{"compound": "monoclinic HfTi₂CrC₄", "space_group": "Cm, No. 8", "method": "PBEsol", "cell volume per atom [Å^3/atom]": 10.0}
{"compound": "isoferroplatinum (Pt₃Fe)", "method": "PBEsol", "remark": "not the ground state", "cell volume per atom [Å^3/atom]": 14.3, "expt.": "volume = 14.42 Å³/atom (diffraction)"}
{"compound": "trigonal Hf₂YN₃", "space_group": "P3̄m1, No. 164", "method": "r2SCAN", "ΔE_f [eV atom⁻¹]": -2.03}
{"compound": "Ta2NiIrP2", "space_group": "Pmn21", "system": "2 + 2 superlattice", "method": "HSE06", "electronic DOS in a window of about ±0.4 eV centered on the Fermi energy [states/eV per atom]": 0.355}
{"compound": "TiWSi2O8", "space_group": "Pmm2", "system": "2 + 2 superlattice", "method": "r2SCAN", "ΔE_f [eV atom⁻¹]": -2.67}
{"compound": "monoclinic GaNbTaC", "space_group": "Pm, No. 6", "system": "1 + 1 superlattice", "method": "r2SCAN", "density ρ [g/cm^3]": 10.33, "mean nearest-neighbor separation [Å]": 2.334, "cell length a [Å]": 5.375, "length of lattice vector b [Å]": 3.101, "c-axis length [Å]": 7.088, "∠(a, c) of the conventional cell [°]": 104.6}
{"compound": "monoclinic GaAl₂WTiHf", "space_group": "P2/m, No. 10", "system": "2 + 2 superlattice", "method": "rSCAN", "electronic DOS in a window of about ±0.4 eV centered on the Fermi energy [states/eV per atom]": 0.596}
{"compound": "anti-CdI2-type Ti2O", "space_group": "P-3m1", "method": "r2SCAN", "cell volume per atom [Å^3/atom]": 12.2}